First-principles data

Task: estimate the GGA-PBEsol result for a neutral Te vacancy in Na2Li2TeSe (R3m) (24-atom cell).
Answer: average outward movement of the atoms coordinating the defect site -0.068 angstrom and maximum host-atom displacement Δr$_{max}$ 0.574 angstrom

Q: What does GGA-PBEsol give for the (11-20) surface of ScZn2Te3H (P-6m2) (5.8 Å film)?
A: The electron affinity χ is 4.5 eV.

Q: What does GGA-PBE give for the (100) surface of Ge5C (Imm2) (5.7 Å film)?
A: The average DOS within approximately ±0.2 eV of the Fermi level is 0.406 states/eV per atom.

Task: estimate the HSE06 result for a (110)-oriented zinc blende boron nitride surface (5.1 Å thin film).
Answer: IP 7.4 eV

Q: What does PET-MAD-S 1.6 (machine-learned potential) give for a neutral aluminum vacancy defect (Vac$_\text{Al}$) (site 1 of 3) in ordered Ga$_{0.5}$Al$_{0.5}$Sb (#6) (24-atom simulation cell, with respect to the elemental phases)?
A: The E$_{f}$ is 2.7 eV.

Q: What does SevenNet-0 (machine-learned potential) give for a neutral cadmium vacancy defect (Vac$_\text{Cd}$) in cadmium hafnate (#161) (70-atom simulation cell, with respect to the elemental phases)?
A: The E$_{f}$ is 3.3 eV.

Task: estimate the rev-vdW-DF2 result for P substituting for Si (site 2 of 5) in Si5C4Ge (Cm) (1 in 15).
Answer: average DOS within approximately ±0.4 eV of the Fermi level 0.134 states/eV per atom

Q: What does LDA give for a (11$\bar{2}$0)-oriented AlGa$_{2}$PAs$_{2}$ surface (#156) (5.9 Å thin film) (remark: doubtful: it includes the strain energy of another functional's geometry)?
A: The E$_{surf}$ is 0.9 J/m^2.

Task: estimate the HSEsol result for a neutral chlorine vacancy defect (Vac$_\text{Cl}$) in a sheet of TiAsCl (periodic cell with 36 atoms).
Answer: calculated width of the largest electronic gap close to E$_{F}$ 0.694 eV, calculated occupied-unoccupied gap 0.510 eV and highest spin magnetic moment among all atomic sites 0.077 Bohr magnetons

Q: What does SCAN give for a (11$\bar{2}$0)-oriented AlGaInSb$_{3}$ surface (#156) (4.4 Å thin film)?
A: The electron affinity χ is 3.8 eV.

Q: What does GGA-PBE give for a (0001)-oriented rhodium(III) oxide surface (#167) (9.4 Å thin film)?
A: The ⟨d$_{NN}$⟩ is 1.991 angstrom, the film thickness t from the outermost nuclear positions is 8.058 angstrom and the minimum distance between any two atoms is 1.927 angstrom.

Task: estimate the r²SCAN result for Rb substituting for Ba (site 2 of 2) in Ba3Hf2SnO9 (P4/mmm) (1 in 6) (remark: doubtful: the moment doesn't fit the electron count, so bands are partly filled on this k-mesh).
Answer: total spin magnetic moment of the cell 0.718 Bohr magnetons and highest spin magnetic moment among all atomic sites 0.062 Bohr magnetons

Task: estimate the r²SCAN result for oxygen on the fluorine site (O$_\text{F}$) in cubic zinc hexafluorozirconate (O doping level: 16.7%).
Answer: lattice parameter a 8.094 angstrom, mean dopant-site bond length (CN = 2) 2.017 angstrom and ΔV/V (per-atom volumes) 1.475 %

Q: What does vdW-DF-cx give for a (11$\bar{2}$0)-oriented RhTi surface (#166) (7.3 Å thin film)?
A: The E$_{vac}$ − E$_{F}$ is 4.0 eV.

Q: What does PET-MAD-S 1.6+D3(BJ) (machine-learned potential) give for a 2D form of ordered SnSe$_{1.25}$S$_{0.75}$ (#8) (1-layer-thick film)?
A: The cleaving energy is 0.3 J/m^2.

Q: What does GGA-PBEsol give for NbTiSi$_{4}$ (#22)?
A: The average DOS within approximately ±0.2 eV of the Fermi level is 0.255 states/eV per atom, the modulus of rigidity (Hill average) is 129.5 GPa and the Hill Young's modulus E$_{H}$ is 309.6 GPa.

Task: estimate the WC result for ordered Cd$_{0.8}$Zn$_{0.2}$S$_{0.6}$Se$_{0.4}$ (#160).
Answer: single-crystal elastic constant C13 50.17 GPa, single-crystal elastic constant C33 108.8 GPa, single-crystal elastic constant C44 14.10 GPa and ν (Hill average) 0.384

Task: estimate the PET-OMat-S (machine-learned potential) result for a neutral arsenic vacancy defect (Vac$_\text{As}$) (site 4 of 8) in As$_{4}$P (#8) (P-rich environment, 30 atoms per supercell) (remark: doubtful: it includes the strain energy of another functional's geometry).
Answer: E$_{f}$ 1.1 eV

Q: What does PBE+D3(BJ) give for a 2D form of alpha-tin monoxide (2-layer stack)?
A: The calculated E$_{g}$ is 1.0 eV.
Experimentally, SnO (P4/nmm) has an optical gap of 4.2 eV (nanostructure, 1 layer, electron energy-loss onset).

Task: estimate the r²SCAN result for the (100) surface of O'3-NaNiO2 (C2/m) (7.5 Å film).
Answer: electron affinity χ 5.6 eV

Q: What does GGA-PBEsol give for a (100)-oriented Ti$_{2}$ZrO surface (#65) (11.7 Å thin film) (remark: doubtful: it includes the strain energy of another functional's geometry)?
A: The E$_{surf}$ is 2.0 J/m^2.

Task: estimate the HSE06 result for Mg$_{3}$S$_{2}$Se (#164).
Answer: calculated width of the largest electronic gap close to E$_{F}$ 2.992 eV and calculated occupied-unoccupied gap 2.992 eV

Q: What does PBE+D3 give for neutral arsenic on the antimony site (As$_\text{Sb}$) in CuPt-ordered GaAs$_{0.5}$Sb$_{0.5}$ (#160) (periodic cell with 28 atoms) (remark: doubtful)?
A: The average DOS within approximately ±0.4 eV of the Fermi level is 0.031 states/eV per atom.

Q: What does MACE-MPA-0+D3(BJ) (machine-learned potential) give for SnTiCaSrO$_{6}$ (#47)?
A: The maximum zone-centre vibrational frequency of the computational cell is 806.6 cm^-1.